Computed values

| Compound | Symmetry | measured | Method | Result |
|---|---|---|---|---|
| SrBeGeO4 | P6_3 | - | HSE06 | computed smallest valence-to-conduction band separation at the same k-point 5.73 eV; density 4.29 g/cm3; energy above the lowest-energy combination of other phases 39 meV atom⁻¹ |
| gamma-In2S3 | P-3m1 | In2S3 (β, I41/amd): smallest direct gap = 2.03 eV (300 K, optical) | r2SCAN | computed smallest valence-to-conduction band separation at the same k-point 1.53 eV |
| Mg2Al2SbSe5 | R-3m | - | HSE06 | computed smallest valence-to-conduction band separation at the same k-point 1.08 eV |
| K2Mn(BO3)2 | R-3m | - | HSE06 | computed smallest valence-to-conduction band separation at the same k-point 2.47 eV |
| SrCaNCl | Imma | - | HSE06 | computed smallest valence-to-conduction band separation at the same k-point 2.45 eV |
| Cd3In2S6 | P3m1 | - | HSE06 | computed smallest valence-to-conduction band separation at the same k-point 1.71 eV |
| Mn3(NH3)Se3 | P2_1/m | - | r2SCAN+rVV10 | computed smallest valence-to-conduction band separation at the same k-point 2.34 eV |
| Pt2ThO4 | I4_1/a | - | HSE06 | computed smallest valence-to-conduction band separation at the same k-point 1.91 eV |
| CsN3 | R-3m | - | HSE06 | computed smallest valence-to-conduction band separation at the same k-point 5.33 eV |
| half-Heusler HfPdSn | - | - | HSE06 | computed smallest valence-to-conduction band separation at the same k-point 1.76 eV |
| ZnCr2F12 | R-3 | - | r2SCAN+U | computed smallest valence-to-conduction band separation at the same k-point 0.81 eV |
| Sr3SnSe4 | Cmc2_1 | - | HSE06 | computed smallest valence-to-conduction band separation at the same k-point 1.24 eV |
| Na2LuSbTe4 | P2/m | - | HSE06 | computed smallest valence-to-conduction band separation at the same k-point 1.66 eV |
| CdI2 | R3m | CdI2 (P63mc): smallest direct gap = 3.8 eV (at an unstated temperature, by optical reflectivity, on a single crystal) | HSE06 | computed smallest valence-to-conduction band separation at the same k-point 3.39 eV |
| Cd2GeSi3As4 | P1 | - | HSE06 | computed smallest valence-to-conduction band separation at the same k-point 1.37 eV |
| K2FeVS4 | P4_222 | - | HSE06 | computed smallest valence-to-conduction band separation at the same k-point 2.15 eV; density 2.56 g/cm3 |